Calculated properties

Within DFT (PBEsol), V4Pd5Cu (No. 83) is found to have an atomic volume of 13.5 Å3/atom.
orthorhombic lanthanum titanium trioxide (No. 62) was studied in HSE06 hybrid DFT, where its enthalpy of formation equals -3.40 eV per atom.
Within r2SCAN meta-GGA, Zn3Ni2Al3S8 (P-4) is found to have an atomic volume of 18.4 Å3/atom.
Within r2SCAN+U, Ni3NbO6 (No. 13) is found to have an enthalpy of formation of -1.77 eV per atom.
Mn2In (No. 139) was studied in r2SCAN meta-GGA, where its max. atomic moment equals 3.87 μ_B, its magnetization equals 0.00 T, its absolute DOS spin polarization at E_F equals 0.00 % and its energy gain of the FM state over the most stable alternative spin configuration equals -39.1 meV per magnetic atom.
Na12Co4O(CO3)8Cl3 (No. 2) was studied in r2SCAN+U, where its enthalpy of formation equals -1.76 eV per atom.
TaMo2C2 (No. 12) (nonmagnetic calculation) was studied in r2SCAN meta-GGA, where its enthalpy of formation equals -0.33 eV per atom.
Within r2SCAN meta-GGA, Ti2Mo2C3 (101) (No. 12) is found to have a WF of 4.10 eV.
Within r2SCAN meta-GGA, Cu2Mo2O5 (No. 12) is found to have an enthalpy of formation of -1.43 eV per atom.
La5Ti4N10 (No. 139) was studied in r2SCAN meta-GGA, where its atomic volume equals 14.6 Å3/atom.
LaAlSiS5 (No. 9) was studied in r2SCAN+rVV10, where its atomic volume equals 21.3 Å3/atom.
Within r2SCAN meta-GGA, ZrFeAl4 (Cmme) is found to have an atomic volume of 15.6 Å3/atom.
Within r2SCAN+DMFT at 600 K with a fixed double counting, paramagnetic, Nb12CrMn3 (No. 202) (double counting: fixed, bands: r2scan, kelvin: 600) is found to have a charge gap of the paramagnetic DMFT solution of 0.0 eV, a m*/m_band (DMFT) of 1.48, a DMFT Sommerfeld coefficient C_el/T per formula unit of 67.2 mJ/(mol K²), a maximum persistent local moment μ_loc (one Cartesian component, paramagnetic DMFT) of 1.22 μ_B and a maximum instantaneous local moment along a single axis (DMFT) of 2.42 μ_B.
Within r2SCAN meta-GGA, Y3Rh2Ge (No. 63) is found to have a net magnetization of 0.00 μB/atom.
Fe5Pd (F-43m) was studied in r2SCAN meta-GGA, where its enthalpy of formation equals 0.12 eV per atom.
Within r2SCAN+U, pseudobrookite iron(III) titanate is found to have an atomic volume of 11.5 Å3/atom. When it is measured, the volume is 11.32 Å³/atom (diffraction).
Ta2VNi6Ga3 (No. 139) was studied in r2SCAN meta-GGA, where its crystal density equals 10.69 g/cm3, its energy above the lowest-energy combination of other phases equals 37 meV atom⁻¹, its E_coh equals 5.09 eV per atom and its total density of states (TDOS) at E_F equals 0.59 per eV per atom.
Na3AgSn2(OH)2F10 (No. 1) was studied in HSE06 hybrid DFT, where its computed lowest direct bandgap equals 4.23 eV and its computed band gap with SOC equals 4.00 eV.
YThAu2AlSn (P-4m2) was studied in HSEsol, where its computed lowest direct bandgap equals 0.43 eV, its crystal density equals 9.60 g/cm3 and its energy above the lowest-energy combination of other phases equals 64 meV atom⁻¹.
MnCuZnP2 (No. 8) was studied in r2SCAN+rVV10, where its net magnetization equals 0.04 μB/atom.
LiSr6Cu2O9 (Immm) was studied in r2SCAN+U, where its shear modulus equals 56 GPa and its elastic modulus (E) equals 143 GPa.
Within r2SCAN+U, Sr3MnO5 (No. 11) is found to have a crystal density of 5.16 g/cm3 and an energy above the lowest-energy combination of other phases of 69 meV atom⁻¹.
Within r2SCAN+rVV10, Zn2Al2PN5 (No. 1) is found to have a net magnetization of 0.00 μB/atom.
Within r2SCAN meta-GGA, PdAgGa2 (No. 4) is found to have an enthalpy of formation of -0.29 eV per atom.
LaAlZrO5 (No. 2) was studied in r2SCAN meta-GGA, where its atomic volume equals 13.7 Å3/atom.
Within r2SCAN+D4, TiHg2 (No. 191) is found to have a net magnetization of 0.00 μB/atom.
Within r2SCAN meta-GGA, Ru2WO6 (No. 14) (remark: the magnetic order is undecided) is found to have a net magnetization of 0.00 μB/atom.
Within r2SCAN+rVV10, Cu3NbTe4 (No. 111) is found to have an enthalpy of formation of -0.16 eV per atom.
Within r2SCAN+U, Na2Ti4OsVO14 (No. 160) is found to have a crystal density of 4.95 g/cm3 and a total density of states (TDOS) at E_F of 0.061 per eV per atom.
CoPt2IrTe6 (R3m) was studied in r2SCAN+rVV10, where its atomic volume equals 23.5 Å3/atom.
Within PBEsol+DMFT at 600 K with a fixed double counting, VMnC (Pna21) (double counting: fixed, bands: pbesol, kelvin: 600) is found to have a magnetic-ion share of the DMFT DOS at the gap edge where that share is smaller (0 if gapless or if a wide band sets the gap) of 0.00 %.
BaSnSb2S6 (C2/c) was studied in r2SCAN meta-GGA, where its atomic volume equals 27.9 Å3/atom.